DFT results

* Rb₂(OH)₂·H₂O (space group #101): r²SCAN+rVV10 theoretical density 2.54 g/cc, energy of cohesion 3.46 eV atom⁻¹
* CaGeN2 (space group I-42d): HSE computed E_g (direct) 4.09 eV, theoretical density 4.44 g/cc
* Mn₂SbAs (space group #187): r²SCAN volume per atom 19.6 A^3/atom
* Zr2N (space group P-3m1), no spin: rev-vdW-DF2 ΔH_f -1.32 eV atom⁻¹
* Eu₂H₃S₃Cl (space group #6), gap: HSE06, wavelength: 589, thickness: 500: r²SCAN+rVV10 computed Kane energy E_P of the lowest direct interband transition 0.05 eV
* NaHg (space group #227): r²SCAN volume per atom 23.7 A^3/atom; vs measured: NaHg (Cmcm): volume = 25.26 Å³/atom (diffraction)
* LuPd₂Si₂(112) surface (space group #139): r²SCAN surface energy per unit area 1.44 J/m2
* Co₃H (space group #194): r²SCAN ΔH_f 0.05 eV atom⁻¹
* Cs₅(N₃)Se₂ (space group #15): r²SCAN theoretical density 3.98 g/cc, energy of cohesion 3.10 eV atom⁻¹
* WReRuGa (space group #216): GGA-PBE bulk modulus 272 GPa
* Cs₂TlCuF₆ (space group #225): r²SCAN largest atomic magnetic moment 1.12 μ_B, magnetic polarization J 0.00 T, ferromagnetic stabilization energy relative to the lowest competing magnetic order -56 meV per magnetic atom
* Li₃CrH₃O (space group #71): r²SCAN ΔH_f -0.86 eV atom⁻¹